Computed values

wurtzite ZnS (P63mc), (10-10) surface, 13.1 Å film
functional: PBE
electron affinity: 3.64 eV
observed: ZnS (phase not stated): electron affinity 3.9 eV (300 K)

TiO2-II (Pbcn), P substituting for O, 1 in 16
functional: MACE-MPA-0 (machine-learned potential)
substitution energy: 6.37 eV

InGa$_{2}$Se$_{2}$S (Cm), 2D form, N = 2 layers
functional: r2SCAN+rVV10
hole mass (harmonic mean over directions): 4.100 m_e

Nb$_{4}$NiSi (P4/mcc)
functional: LAK
density of states within about 0.4 eV of the Fermi level: 0.750 states/eV per atom

nickel monosilicide, slab cut parallel to the (001) plane, ≈8-Å-thick layer
functional: PBEsol
work function: 4.59 eV

TaNbCN (I$\bar{4}$m2)
functional: r2SCAN
density of states within about 0.4 eV of the Fermi level: 0.390 states/eV per atom

wurtzite ZnO (P63mc), (10-10) surface, 11.2 Å film
functional: PBE
electron affinity: 4.86 eV
observed: electron affinity 4.6 eV ((10-10) face)

ordered Sr$_{0.5}$Ca$_{0.5}$ (P4/mmm), (101) face, film thickness 13.4 Å
functional: HSE06
computed band gap: 0.00 eV

lautite (CuAsS) (Pnma), (100) surface, 11.3 Å film
functional: PBEsol
surface energy: 0.49 J/m²

ScInAl$_{2}$O$_{6}$ (R3)
functional: PBE
computed band gap: 3.44 eV

argutite (germanium dioxide), (001) face, film thickness 5.8 Å
functional: PBEsol
remark: doubtful: it includes the strain energy of another functional's geometry
surface energy: 1.46 J/m²

rutile tin dioxide, (100) face, film thickness 9.5 Å
functional: HSE06@PBE
computed smallest direct gap: 3.151 eV
observed: bulk SnO2 (P42/mnm): band gap 3.5 eV (approximate)